## NaCl-type SrS
DFT (PBEsol) results
direction-averaged hole mass m_h (harmonic mean): 0.503 m₀

## rutile TiO2 (P4_2/mnm, no. 136)
DFT (PBE) results
V/N: 10.7 Å^3/atom
experiment: volume = 10.41 Å³/atom (diffraction)

## MoTa2VO8 (Cm, no. 8), (001) biaxial strain, ε = +0.5%
revPBE results
total magnetic moment per atom: 0.25 μ_B/atom

## Pt10PbSnSi2 (Pmmm, no. 47), +1.8% shear deformation between [100] and [010]
DFT (PBEsol) results
nearest-neighbor distance averaged over all atoms: 2.535 Å
min. Pb–1NN distance: 2.871 Å
longest Pb–X distance (X = first-shell neighbor): 2.924 Å

## ZrSe2, free-standing 2D crystal
DFT (PBEsol) results
calculated E_gap: 0.32 eV

## FePd (R-3m, no. 166), -3% equibiaxial strain in (10-10), other strain components zero
MEAM (force field) results
ΔE vs. the undeformed cell: 31.08 meV/atom
average of the two in-plane principal stresses (tension taken as positive): -13.21 GPa

## Hf3Zr4C2N5 (I4mm, no. 107)
PET-MAD-S 1.6 (machine-learned potential) results
V/N: 12.2 Å^3/atom

## La3Sc2N5 (C2/m), +1.5% biaxial strain in the (001) plane, other dimensions held
MACE-MPA-0+D3(BJ) (machine-learned potential) results
ΔE vs. the undeformed cell: 6.627 meV/atom
average of the two in-plane principal stresses (tension taken as positive): 4.444 GPa